DFT results

With DFT (r2SCAN), we obtain for LuNbAl4 (F-43m, No. 216) a mean atomic volume of 17.3 Å^3/atom.
With PET-OMAD-S (machine-learned potential), we obtain for HfTiVSi6 (Cm) (remark: doubtful: it relaxed to a cell whose proportions differ from the given one's by over 8%) a mean atomic volume of 14.2 Å^3/atom.
Calculations on Pb3SSe2 (C2/c) with DFT-LDA yield a mean atomic volume of 26.2 Å^3/atom.
Calculations on La3SbBiAs (C2/c, No. 15) (at 2 GPa) with DFT (PBEsol) yield a mean atomic volume of 31.4 Å^3/atom.
With PET-OMAD-S (machine-learned potential), we obtain for Ag3Al5 (Fmm2, No. 42) a mean atomic volume of 16.2 Å^3/atom.
Calculations on α-gallia (R-3c, No. 167) with r2SCAN+SOC yield a mean atomic volume of 9.6 Å^3/atom. As measured, Ga2O3 (C2/m) has a volume of 10.44 Å³/atom (273 K, diffraction).
Calculations on Sr2Se3 (I4_1md, No. 109) with SOGGA yield a mean atomic volume of 26.7 Å^3/atom.
Calculations on vanadium monoboride (I4_1/amd, No. 141) with rSCAN yield a mean atomic volume of 9.0 Å^3/atom. Experiment gives VB (Cmcm) a volume of 9.16 Å³/atom (295 K, diffraction).